Within PET-OMat-S (machine-learned potential), MgSnO3 (R32) (+1.2% uniaxial strain along [11-20]) is found to have an elastic strain energy of 1.028 meV per atom and a uniaxial stress (tension positive) of 2.350 GPa.
Within DFT-PBEsol, ScInAl2N4 (P-42m) (on the lattice of ScGaAl2N4) (remark: without LO-TO splitting) is found to have a highest Γ-point phonon frequency of 716 cm⁻¹.
Within PBE+D3(BJ), tetragonal AlIn₂Pd₃I₂ (I-4m2, no. 119) is found to have a cell volume per atom of 22.6 Å^3/atom.
Within PBE+D4, rhombohedral ordered Mg₀.₂Cd₀.₂Zn₀.₆S (R3m, no. 160) is found to have a hole effective mass (harmonic mean over directions) of 0.548 mₑ.
Within MACE-MPA-0+D3(BJ) (machine-learned potential), rhombohedral Bi₃SbS₆ (R-3m, no. 166) is found to have a ΔHf of -0.45 eV per atom.
orthorhombic copper cobalt tin sulfide (Fmm2, no. 42) (+3% [010] uniaxial strain) was studied in DFT-PBEsol, where its total magnetic moment per atom equals 0.00 μB per atom.
Within DFT-PBEsol, rutile germania (at a pressure of 12 GPa) is found to have a low-frequency dielectric constant of 12.4. In experiments on GeO2 (P42/mnm) at ambient pressure, the static permittivity is 14.5 (single crystal, in the basal plane, infrared reflectance).
trigonal SnTiS₃Se (P3m1, no. 156) ((0001) in-plane biaxial strain of +2.4%) was studied in MACE-MPA-0+D3(BJ) (machine-learned potential), where its cell volume per atom equals 22.4 Å^3/atom.
Within DFT-PBEsol, CoCu (P-6m2) (-1% uniaxial strain along [11-20]) is found to have a DOS near EF (about ±0.2 eV) of 1.030 states/eV per atom, an average Fermi velocity of 3.101 10⁵ m/s, a spin polarization near EF of -65.56 %, a maximum local spin moment of 1.564 μB, an elastic strain energy of 1.008 meV per atom and a uniaxial stress (tension positive) of -2.624 GPa.
monoclinic silicon pyrophosphate (P2₁/c, no. 14) was studied in SCAN (remark: doubtful: it includes the strain energy of another functional's geometry), where its relative total energy (P63/m phase taken as zero) equals 54.28 meV per atom.
monoclinic nickel phosphorus trisulfide (C2/m, no. 12) ((001) in-plane biaxial strain of +1%) was studied in PBE+D3(BJ), where its cell volume per atom equals 17.9 Å^3/atom.
trigonal Pb₃S₂Se (P-3m1, no. 164) was studied in DFT-r2SCAN, where its calculated energy gap equals 0.69 eV.
Within PBEsol0, trigonal ordered Cd₀.₂₅Hg₀.₂₅Zn₀.₅S (P3m1, no. 156) (+2.4% biaxial strain in (0001), no Poisson relaxation) is found to have a calculated energy gap of 2.09 eV.
Within PET-MAD-S 1.6 (machine-learned potential), cubic cesium hexafluoroaluminate (-0.5% [110] uniaxial strain) is found to have a cell volume per atom of 19.8 Å^3/atom. Experimentally, unstrained Cs3AlF6 (Fm-3m) has a volume of 20.26 Å³/atom (diffraction).
Within DFT-PBEsol, tetragonal zirconium germanate (P4/nbm, no. 125) (remark: without LO-TO splitting) is found to have a highest Γ-point phonon frequency of 779 cm⁻¹. Experiment gives ZrGeO4 (I41/a) a highest zone-centre phonon of 802 cm⁻¹ (powder, Raman spectroscopy).
trigonal NbPBr (P3m1, no. 156) was studied in PBE+D3(BJ), where its cell volume per atom equals 20.0 Å^3/atom.
orthorhombic VWNb₂O₈ (Cmm2, no. 35) ((001) in-plane biaxial strain of -1.5%) was studied in HSEsol, where its maximum local spin moment equals 2.058 μB.
rhombohedral ordered Sc₀.₅In₀.₅N (R-3m, no. 166) was studied in DFT-PBEsol, where its cell volume per atom equals 11.9 Å^3/atom.
Within DFT-PBE, monoclinic ordered Ge₀.₂₅Si₀.₇₅O₂ (C2, no. 5) (remark: doubtful: it includes the strain energy of another functional's geometry) is found to have a ΔHf of -2.41 eV per atom.
trigonal Sn₃TiSe₈ (P-3m1, no. 164) was studied in MACE-MPA-0+D3(BJ) (machine-learned potential), where its cell volume per atom equals 24.8 Å^3/atom.
Ba2Ag2CS (P-6m2) was studied in PET-OMAD-S (machine-learned potential), where its min. optical phonon freq. at Γ (imag. as negative) equals 58.58 cm⁻¹.
Within DFT-PBEsol, zinc blende aluminum phosphide (F-43m, no. 216) is found to have an electron effective mass m* of 0.32 mₑ.
rock-salt BaS (Fm-3m) was studied in DFT-r2SCAN, where its ΔHf equals -2.45 eV per atom. As measured, it has a formation enthalpy of -443.5 kJ/mol (NaCl type, 298 K).
Within HSE06@PBE, trigonal ordered In₀.₂₅Ga₀.₇₅S (P3m1, no. 156) is found to have a calculated energy gap of 2.02 eV.